DFT results

r²SCAN run on K2ZnTe2 (space group C2/c), neutral potassium vacancy, vs. pure elements, 30 atoms/cell finished: ΔEf = 3.2 eV
BEEF-vdW run on SrZnO2 (space group Pnma), (100) surface, 8.7 Å film (remark: doubtful: the cells may differ in a second way, such as a distortion that only some of them made, so their differences needn't come from the stated change) finished: theoretical lowest direct bandgap = 1.284 eV; vs measured: SrZnO2 (Pnma): band gap 3.95 eV (nanostructure, optical absorption edge)